Calculated properties

r2SCAN+rVV10 predicts that Bi2Ge3S6 (R3m) has an average volume per atom of 22.9 Å³ per atom. DFT (r2SCAN) predicts that monoclinic Ca2AsTe (C2/m) has an average volume per atom of 30.4 Å³ per atom. r2SCAN+rVV10 predicts that Sc2GeAs (Cmcm) has an average volume per atom of 19.7 Å³ per atom. PBE0 predicts that smirnite (Bi2O2(TeO3)) has an average volume per atom of 17.0 Å³ per atom. As measured, it has a volume of 16.48 Å³/atom (diffraction).